MACE-MPA-0+D3(BJ) (machine-learned potential) gives C12H16CdN2O8 [#12] (at 6 GPa) (remark: doubtful: it relaxed to a cell whose proportions differ from the given one's by over 8%) a volume per atom of 8.2 Å³ per atom. As measured, C12H16CdN2O8 (C2/m) at ambient pressure has a volume of 9.86 Å³/atom (293 K, diffraction).
PET-OMAD-S (machine-learned potential) gives Pb2Ge3C [Cm] a volume per atom of 23.8 Å³ per atom.
DFT-r2SCAN gives K2Pd intermetallic [#191] a volume per atom of 29.1 Å³ per atom.
DFT-PBEsol predicts that UCuSn intermetallic [#194] (+1% biaxial strain in the (0001) plane) has a volume per atom of 19.3 Å³ per atom.
DFT-PBEsol gives PtNi6Au intermetallic [#123] (-0.75% biaxial strain in the (001) plane) a volume per atom of 11.8 Å³ per atom.
DFT-PBEsol gives cesium tetrafluoromanganate(II) [#139] a volume per atom of 19.5 Å³ per atom.
PET-OMat-S (machine-learned potential) predicts that MoRu2RhAl2 intermetallic [#99] has a volume per atom of 14.0 Å³ per atom.
rVV10 gives MnCoCd2 intermetallic [#123] a volume per atom of 16.6 Å³ per atom.
DFT-r2SCAN gives In3Ga2BSb6 [#156] (-2% biaxial strain in the (11-20) plane) a volume per atom of 29.5 Å³ per atom.
mBEEF gives EuAgTeF [#129] (+3% uniaxial strain along [110]) a volume per atom of 22.7 Å³ per atom.
PET-OMat-S (machine-learned potential) gives the indium scandium nitride InSc4N5 [#87] (+0.75% biaxial strain in the (001) plane) a volume per atom of 11.9 Å³ per atom.
DFT-r2SCAN gives HfSi6C7 [Imm2] a volume per atom of 11.0 Å³ per atom.